Calculated properties

Crystal & Space group & Case & experiment & Functional & Remark & Result \\
\hline
Hf2TiSSe5 & P3m1, No. 156 & +1.5% (0001) biaxial strain, out-of-plane dimension fixed & - & rev-vdW-DF2 & - & density of states N(E) averaged over approximately EF ± 0.2 eV 0.129 states/eV per atom; strain energy per atom 4.159 meV atom⁻¹; half-trace of the in-plane stress tensor (compression negative) 1.982 GPa \\
FeBi2 & I4/mcm, No. 140 & udud magnetic order & - & LDA & - & total magnetic moment per atom 0.00 μB per atom \\
Fe3Ni5 & P4/mmm, No. 123 & at the lattice parameters of Pt3Ni5 & - & PBEsol & - & density of states N(E) averaged over approximately EF ± 0.2 eV 0.970 states/eV per atom; degree of spin polarisation around EF -61.22 %; maximum spin magnetic moment on a single atom 2.780 μB; MCA energy (positive for easy-axis anisotropy) -0.039 meV atom⁻¹; Ku -0.512 MJ/m³; atomic orbital magnetic moment (most magnetic element) 0.064 μB \\
Ta6Zr6PdPt3 & R3, No. 146 & - & - & MACE-MPA-0 (machine-learned potential) & - & frequency of the lowest Γ-point optical mode (negative values denote imaginary frequencies) 57.26 cm^-1 \\
C2H7N3O2 & P-1, No. 2 & at 2 GPa & - & MS1 & - & average electron effective mass 3.12 m₀ \\
Pt3AuPd2Cu6 & I4mm, No. 107 & +3% (100) biaxial strain, out-of-plane dimension fixed & - & r2SCAN & doubtful: the average over energy may be far from the value at the Fermi level itself, and can even change the other way & density of states N(E) averaged over approximately EF ± 0.4 eV 0.745 states/eV per atom \\
CaAu2Sn7 & I4/mmm, No. 139 & - & - & BLYP & - & ΔHf -0.09 eV/atom \\
tin ditelluride & P2_1/c, No. 14 & - & - & HSE06+D3 & - & calculated lowest direct band-gap energy E_dir 1.444 eV \\
FePt4Ni4 & I4/mmm, No. 139 & - & - & SOGGA & doubtful: it includes the strain energy of another functional's geometry & ΔHf -0.13 eV/atom \\
CrTiSiC3 & P3m1, No. 156 & at the lattice parameters of WTiSiC3 & - & PET-OMat-S (machine-learned potential) & - & bulk modulus K 138 GPa \\
Sc2ZrIn & P4/mmm & - & - & WC & - & ΔHf -0.28 eV/atom \\
L10 NiPt & - & under +3% shear between [001] and [100] & unstrained Ni0.5Pt0.5 (alloy, Fm-3m): saturation moment per atom 0.22 μB (average moment per atom) & LDA (VWN) & - & total magnetic moment per atom 0.44 μB per atom \\
La4N2O3 & C2/m, No. 12 & +0.8% (001) biaxial strain & - & HSE06 & - & volume 19.4 Å^3/atom \\
C3H7NO2 & P-1, No. 2 & at 1 GPa & - & HSE06+D3 & - & calculated band gap 7.61 eV \\
Hf2Nb2WC5 & R3m, No. 160 & - & - & PBEsol & without LO-TO splitting & maximum zone-center phonon frequency (no LO-TO splitting) 682 cm^-1 \\
wolframite-type nickel tungstate & - & at 4 GPa & - & r2SCAN & - & total magnetic moment per atom 0.33 μB per atom \\
FePt6Cu & P4/mmm & - & - & PBEsol & without LO-TO splitting & maximum zone-center phonon frequency (no LO-TO splitting) 209 cm^-1 \\
scandium(III) selenide & Fddd, No. 70 & uniaxial strain ε = +1.5% along [001] & Sc2Se3 (Fddd): a = 7.668, b = 10.846 Å (diffraction cell quoted from ICSD 651804, on the paper's own axes); unstrained Sc2Se3 (Sc2S3 type, orthorhombic, Fddd): density 4.55 g/cm³ (298 K) & r2SCAN & - & cell length a 7.696 Å; length of lattice vector b 10.87 Å; lattice constant c 23.45 Å; density ρ 4.425 g cm⁻³; mean nearest-neighbour (NN) spacing 2.694 Å; minimum first-shell distance around Se 2.689 Å \\
Fe3Co2Ni & C2/m & at 9 GPa & - & PBEsol & - & total magnetic moment per atom 1.64 μB per atom \\
Zn4S3Se & P3m1, No. 156 & - & - & PBEsol & - & volume 20.0 Å^3/atom \\
Mg3Nb6O11 & P-3m1, No. 164 & +1.5% (10-10) biaxial strain, out-of-plane dimension fixed & - & HSE06 & - & calculated band gap 1.22 eV \\
Zr2AgNi3In2 & P-4m2, No. 115 & uniaxial strain ε = -1.5% along [001] & - & HSE06 & - & density of states N(E) averaged over approximately EF ± 0.2 eV 0.462 states/eV per atom; strain energy per atom 1.007 meV atom⁻¹; σ_uniaxial (tensile > 0) -1.238 GPa \\
Ag2FeGeSe4 & Pmn21 & - & - & PBEsol & not the ground state & maximum spin magnetic moment on a single atom 3.097 μB \\
Cd2SnS2Te & I4/mmm, No. 139 & - & - & r2SCAN & - & volume 24.7 Å^3/atom \\
Fe3Sn4 & C2/m & - & - & PBEsol & - & calculated band gap 0.00 eV \\
ruthenium monosilicide & P2_1/c, No. 14 & - & - & SOGGA & - & volume 12.6 Å^3/atom \\
Cu2CdSnTe4 & I-42m, No. 121 & - & a = 6.198, c = 12.256 Å (powder), density 6.127 g/cm³ (stannite, 300 K, X-ray) & r2SCAN & - & cell length a 6.254 Å; lattice constant c 12.38 Å; density ρ 5.959 g cm⁻³; mean nearest-neighbour (NN) spacing 2.645 Å; minimum first-shell distance around Te 2.585 Å; longest Te–neighbour distance in the first coordination sphere 2.841 Å \\
Nb6MnMg & Pm-3, No. 200 & uniaxial strain ε = -1.6% along [111] & - & OFR2 & - & volume 16.8 Å^3/atom \\
Mn3Pt4Ni4 & Immm, No. 71 & -2.25% (001) biaxial strain & - & r2SCAN & not the ground state & density of states N(E) averaged over approximately EF ± 0.4 eV 0.811 states/eV per atom; degree of spin polarisation around EF -14.80 %; maximum spin magnetic moment on a single atom 3.737 μB \\
Co3Pd & P-6m2, No. 187 & - & - & r2SCAN & - & total magnetic moment per atom 1.45 μB per atom \\
HgMn3Se3Te & P3m1, No. 156 & alternating spin-up and spin-down (11-20) planes & - & r2SCAN & - & volume 27.5 Å^3/atom \\
CaTaN2 & I41/amd & - & - & r2SCAN & - & density of states N(E) averaged over approximately EF ± 0.2 eV 0.308 states/eV per atom \\